Calculated properties

Formula; Symmetry; System; experiment; Functional; Remark; Result
wurtzite gallium(III) nitride; P63mc; Eu incorporated on the Ga sublattice, site fraction 1/18; undoped GaN (hexagonal, P63mc): band gap 3.5 eV (0 K); HSE06; doubtful; calculated largest E_g near the Fermi energy 2.685 eV
MgCd2S3; P3m1; Al incorporated on the Cd sublattice (site 4 of 4), site fraction 1/12; -; PBEsol+D3(BJ); -; "calculated largest E_g near the Fermi energy 1.353 eV; calculated energy gap between occupied and unoccupied states 0.000 eV"
orthorhombic Cu3AsS4; -; Pd incorporated on the As sublattice, site fraction 1/4; undoped Cu3AsS4 (Pmn21): band gap 1.24 eV; HSE06; -; "calculated largest E_g near the Fermi energy 0.250 eV; calculated energy gap between occupied and unoccupied states 0.000 eV"
Sr2PtNiO6; R-3; Pd incorporated on the Ni sublattice, site fraction 1/4; -; HSE06; -; "calculated largest E_g near the Fermi energy 0.740 eV; calculated energy gap between occupied and unoccupied states 0.740 eV"